Simulation summary

GGA-PBEsol gives hexagonal indium(III) antimonide (P63/mmc) a V/N of 28 A^3/atom. In the lab, InSb (F-43m) shows a volume of 33.98 Å³/atom (diffraction). r²SCAN+rVV10 predicts that trigonal Co3AuAl4 (P3m1) has an incompressibility of 134 GPa. PET-OMat-S (machine-learned potential) predicts that AcLaTl2Te3Se (Cm) (Cm order with 50% unlike pairs) has a ΔE_f of -1.2 eV per atom. r2SCAN meta-GGA predicts that KAgCl3 (C2/c) has a ΔE_f of -1.2 eV per atom.